First-principles data

In the lab, Mg2Si (Fm-3m) shows a highest zone-centre phonon of 267 cm⁻¹ (at 300 K).
Q: What does r2SCAN meta-GGA give for anticotunnite magnesium silicide (remark: without LO-TO splitting)?
A: The ω_max(Γ) is 344 cm^-1.

Task: estimate the r2SCAN meta-GGA result for V2CaBa2O8 (R-3m) (remark: has imaginary modes; without LO-TO splitting).
Answer: ω_max(Γ) 938 cm^-1

Task: estimate the r2SCAN meta-GGA result for AlInMgF6 (P312) (remark: without LO-TO splitting).
Answer: ω_max(Γ) 576 cm^-1

Q: What does r2SCAN meta-GGA give for NiAsSe (P213) (remark: without LO-TO splitting)?
A: The ω_max(Γ) is 246 cm^-1.

Task: estimate the r2SCAN meta-GGA result for CuMnCr4Se8 (F-43m) (remark: without LO-TO splitting).
Answer: ω_max(Γ) 275 cm^-1

Task: estimate the r2SCAN meta-GGA result for perovskite OsNaO3 (remark: without LO-TO splitting).
Answer: ω_max(Γ) 810 cm^-1

Task: estimate the r2SCAN+rVV10 result for CoEr6Br10 (P-1) (remark: without LO-TO splitting).
Answer: ω_max(Γ) 267 cm^-1

Task: estimate the r2SCAN+U result for BaFe2O(BO3)2 (R32) (remark: without LO-TO splitting).
Answer: ω_max(Γ) 1234 cm^-1